Q: What does r2SCAN meta-GGA give for Cu4Zn2Sn2SeS7 in P1 (close pair) (remark: doubtful: the reference from which the result counts may be unsound)?
A: The E$_{int}$ of the pair (< 0 for attraction) is -0.022 eV.

Q: What does r2SCAN meta-GGA give for a neutral P antisite on the Se site in hexagonal Ti$_{4}$C$_{2}$PSe in P$\bar{6}$m2 (32-atom cell)?
A: The average outward displacement of the defect's nearest neighbors is -0.054 Å and the maximum host-atom displacement is 0.054 Å.

Q: What does HSE06+D3(BJ) give for a sheet of Hf3Zr2S5Se5 in Cm (1 layer)?
A: The CBM depth below vacuum is 4.9 eV.

Q: What does M08-HX give for orthorhombic Cu$_{2}$GaAlO$_{4}$ (copper gallium aluminum oxide) in Pmma?
A: The calculated widest band gap in the vicinity of the Fermi level is 6.598 eV and the calculated HOMO-LUMO gap is 6.598 eV.
Experiment gives CuAl0.5Ga0.5O2 (alloy, R-3m) a band gap of 2.84 eV (optical absorption).

Task: estimate the r2SCAN+D3(BJ) result for Ba substituting for Rb (site 2 of 2) in Rb4KH5 in R-3m (1 in 12) (remark: doubtful).
Answer: total magnetic moment per cell 0.325 μB and largest local magnetic moment (spin contribution) 0.032 μB

Q: What does DFT (PBEsol) give for a (110) slab of orthorhombic Cd$_{3}$ZnTe$_{4}$ (cadmium zinc telluride) in Pmc2$_{1}$ (8.6 Å film)?
A: The ionization energy is 5.3 eV.

Q: What does r2SCAN meta-GGA give for a (11$\bar{2}$0) slab of rhombohedral MgSc$_{4}$PdCu$_{2}$ intermetallic in R$\bar{3}$m (4.7 Å film)?
A: The mean NN distance is 2.626 Å, the slab thickness d between the centres of the outermost atoms is 3.097 Å and the shortest interatomic distance d$_{min}$ is 2.514 Å.

Task: estimate the DFT (PBEsol) result for Ga4Al2N3As3 in R3.
Answer: electronic density of states near the Fermi level (within about 0.4 eV) 0.177 states/eV per atom

Task: estimate the DFT (PBEsol) result for orthorhombic InAlRhIrFe$_{2}$Hf$_{2}$ in I2$_{1}$2$_{1}$2$_{1}$.
Answer: electronic density of states near the Fermi level (within about 0.4 eV) 0.354 states/eV per atom and mixing energy relative to Hf$_{2}$Fe$_{2}$IrRhAl$_{2}$ and Hf$_{2}$Fe$_{2}$IrRhIn$_{2}$ in the P$\bar{4}$m2 structure 2.805 meV atom⁻¹

Task: estimate the DFT (PBEsol) result for hexagonal IrBa$_{3}$C$_{3}$N$_{3}$ in P6$_{3}$/m.
Answer: volume per atom 21 Å^3/atom

Q: What does MS-B86bl give for substitutional P on the N site (next to 3 Ca, 2 Hf and 1 Ta) in monoclinic Ca$_{2}$HfTaN$_{4}$ (calcium hafnium tantalum nitride) in P2/m (1 in 16)?
A: The electronic density of states near the Fermi level (within about 0.4 eV) is 0.206 states/eV per atom.

Task: estimate the HSE06 hybrid DFT result for CaPb4S5 in Immm (remark: doubtful: it includes the strain energy of another functional's geometry).
Answer: formation energy -0.9 eV atom⁻¹

Task: estimate the r2SCAN+rVV10 result for substitutional Pt on the Ag site (site 2 of 8) in trigonal Ag$_{8}$CuIn$_{5}$ intermetallic in P3m1 (12.5% Pt).
Answer: electronic density of states near the Fermi level (within about 0.4 eV) 0.330 states/eV per atom

Task: estimate the DFT (PBEsol) result for substitutional Rh on the Ag site in orthorhombic AgC$_{4}$N$_{3}$ in Ima2 (16.7% Rh).
Answer: calculated widest band gap in the vicinity of the Fermi level 0.773 eV and calculated HOMO-LUMO gap 0.773 eV

Task: estimate the HSE06 hybrid DFT result for substitutional As on the Si site (site 13 of 13) in monoclinic Ge$_{2}$Si$_{13}$C in Cm (1 in 39) (remark: doubtful: it includes the strain energy of another functional's geometry).
Answer: energy of substitution 0.2 eV

Task: estimate the DFT (PBEsol) result for a (110) slab of monoclinic Ba$_{4}$TeI$_{4}$ in C2/m (9.2 Å film).
Answer: surface energy γ 0.4 J/m²